DFT (PBE) gives ilmenite-type CoTiO3 (-1.5% biaxial strain in the (10-10) plane) a volume of 10.2 Å³ per atom. Experiment gives unstrained CoTiO3 (R-3) a volume of 10.27 Å³/atom (diffraction).
GFN1-xTB (tight binding) predicts that orthorhombic Ga2AlAs3 (Imm2, no. 44) (+0.8% uniaxial strain along [010]) has a volume of 23.3 Å³ per atom.
DFT-LDA predicts that HfZrNb2W2 (Pmma) (on the lattice of HfZrV2W2) has a mean distance to the nearest neighbour of 2.734 Å and a mean distance from the Nb site to its 6 nearest neighbours of 2.593 Å.
MACE-MPA-0+D3(BJ) (machine-learned potential) predicts that orthorhombic Li3PSeS3 (Aem2, no. 39) has a formation energy of -0.97 eV per atom.
DFT-LDA gives monoclinic NbWMoS6 (Cm, no. 8) (-1.5% biaxial strain in the (010) plane) a density of states within about 0.2 eV of the Fermi level of 0.325 states/eV per atom.
rev-vdW-DF2 predicts that monoclinic ordered Sc2Se1.5Te1.5 (P2/m, no. 10) has a hole mass (harmonic mean over directions) of 0.290 m_e.
r2SCANh gives GaLuO3 (R3) a calculated smallest direct gap of 4.772 eV.
WC predicts that trigonal Sc3C2F (P-3m1, no. 164) (P-3m1 order with 17% unlike pairs) has a density of states within about 0.4 eV of the Fermi level of 0.527 states/eV per atom.
DFT (PBEsol) predicts that SrCaHfZrO6 (F-43m) (at 6 GPa) has a volume of 13.3 Å³ per atom.
DFT (PBEsol) predicts that rhombohedral ordered Sc0.6In0.4N (R-3m, no. 166) (-0.8% biaxial strain in the (0001) plane) has an energy relative to the unstrained cell of 2.294 meV/atom and a mean in-plane stress, positive in tension of -3.722 GPa.
DFT (PBEsol) gives monoclinic PdPtGeSi (Pm, no. 6) (on the lattice of PdNiGeSi) a density of states within about 0.2 eV of the Fermi level of 0.257 states/eV per atom.
DFT (PBE) predicts that orthorhombic GeHf2O6 (C222, no. 21) has a volume of 22.6 Å³ per atom.
optB88-vdW gives Si2GeO6 (C2) (+0.5% uniaxial strain along [010]) a calculated band gap of 4.64 eV.
DFT (PBE) gives Co3Ni2Si10 (Immm) (+1.2% uniaxial strain along [100]) a lattice constant a of 3.839 Å, a lattice constant b of 5.344 Å, a lattice constant c of 19.04 Å, a density of 4.889 g/cm³, a mean distance to the nearest neighbour of 2.305 Å and a shortest distance from Ni to its first shell of neighbours of 2.336 Å.
LAK predicts that WIr (P4/mmm) has a density of states within about 0.2 eV of the Fermi level of 0.389 states/eV per atom and a mean Fermi velocity of 8.351 10⁵ m/s.
MACE-MPA-0+D3(BJ) (machine-learned potential) predicts that Mg2LaTaO6 (C2/m) has a shear modulus (Hill average) of 45.52 GPa, a Young's modulus (Hill average) of 122.0 GPa, a Poisson's ratio (Hill average) of 0.340, a longitudinal speed of sound in a polycrystal of 5.746 km/s, a transverse speed of sound in a polycrystal of 2.828 km/s and an elastic Debye temperature of 396.5 K.